DFT (PBE) run on ordered In₀.₅Ga₁.₅O₃ (Cm) finished: electron effective mass m* = 0.20 m0
SevenNet-0 (machine-learned potential) run on Ge₅C₃ (P3m1), P = 12 GPa finished: mean atomic volume = 12.6 A^3/atom
PET-OMat-S (machine-learned potential) run on Ru₅Si₃ (Pbam), uniaxial strain ε = -2.4% along [001] finished: E_strained − E_unstrained = 6.573 meV atom⁻¹, uniaxial stress (+ tensile, − compressive) = -6.598 GPa
RPBE run on Ca₂HfSnO₆ (Pmm2) (remark: doubtful) finished: orientationally averaged effective hole mass (harmonic average) = 1.671 m0
HSE06@PBE run on SnGeSi₂O₈ (Cmm2) finished: computed Eg (direct) = 3.979 eV
B3LYP run on In₅AlAs₆ (P3m1) finished: computed VBM–CBM gap = 0.70 eV
DFT (PBE) run on hexagonal AgNiO₂ (P6₃/mmc) finished: density of states N(E) averaged over approximately EF ± 0.2 eV = 0.517 states/eV per atom, largest single-site spin moment (m_max) = 0.742 μB [observed: AgNiO2 (2H delafossite, charge-ordered tripled cell, P6322): ordered moment 1.552 μB (for Ni, 4 K, neutron powder diffraction)]
MACE-MPA-0+D3(BJ) (machine-learned potential) run on BiPTe₂ (P3m1), in the BiAsTe₂ lattice finished: Hill shear modulus = 14.72 GPa, modulus of elasticity (Hill average) = 38.86 GPa, elastic stiffness c11 = 62.11 GPa, elastic stiffness c12 = 25.43 GPa, elastic stiffness c13 = 28.39 GPa, elastic stiffness c33 = 40.88 GPa
SCAN run on Sn2GeSi5 (Cmm2) finished: electron effective mass m* = 0.31 m0
DFT (PBEsol) run on InGa₃P₃As (Cm) finished: orientationally averaged effective hole mass (harmonic average) = 0.152 m0
revTPSS run on tetragonal PbTiO3 (P4mm), +1.5% biaxial strain in the (001) plane finished: computed Eg (direct) = 1.984 eV
PET-OMAD-S (machine-learned potential) run on K₂GaBO₄ (F4̄3m), P = 5 GPa finished: lowest zone-center optical phonon frequency (negative if imaginary) = -229.6 cm⁻¹
PBEsol0 run on BaInBO3F2 (P-62c) finished: computed Eg (direct) = 6.677 eV
r2SCAN meta-GGA run on ordered Mg₀.₅Zn₀.₅O (C2/m), P = 7.5 GPa finished: mean atomic volume = 9.1 A^3/atom
r2SCAN meta-GGA run on YbMn₂Sb₂ (P3̄m1) (remark: 4f moments left out) finished: total magnetic moment per atom = 0.00 Bohr magnetons per atom
r2SCAN meta-GGA run on MoSi₂C₃ (Imm2), [100] axis strained by -2.25%, remaining dimensions unchanged finished: density of states N(E) averaged over approximately EF ± 0.2 eV = 0.312 states/eV per atom
DFT (PBEsol) run on PbSnO₃ (P4mm) finished: mean atomic volume = 13.7 A^3/atom [observed: PbSnO3 (Fd-3m): volume 15.39 Å³/atom (diffraction)]
DFT (PBE) run on In₅Al₂P₄As₃ (R3m) finished: mean atomic volume = 26.0 A^3/atom
DFT (PBE) run on Zr₂NbN₃ (Cmcm) finished: mean atomic volume = 11.7 A^3/atom
DFT (PBEsol) run on BaPbSr₂Hf₄O₁₂ (I4/mmm) finished: electron effective mass m* = 0.75 m0
r2SCAN meta-GGA run on B20 OsSi, (111) plane strained biaxially by +1% finished: E_strained − E_unstrained = 4.115 meV atom⁻¹, average of the two in-plane principal stresses (tension taken as positive) = 4.823 GPa
MACE-MPA-0 (machine-learned potential) run on Ba₄Zr₃TiO₁₂ (P4/mmm) finished: formation enthalpy = -3.33 eV per atom
DFT-LDA run on AuCu3-type ScIn3 (Pm-3m) finished: density of states N(E) averaged over approximately EF ± 0.2 eV = 0.491 states/eV per atom, average Fermi velocity = 6.609 10⁵ m/s
DFT (PBE) run on ordered Ba₀.₅Ca₀.₅Si₂ (P2/m), uniaxial strain ε = -1% along [010] finished: a-axis lattice constant = 5.224 angstrom, lattice parameter b = 3.963 angstrom, unit-cell edge length c = 6.897 angstrom, crystal density = 3.370 g/cm³, avg. NN distance rNN = 2.650 angstrom, shortest Si–neighbor distance in the first coordination shell = 2.397 angstrom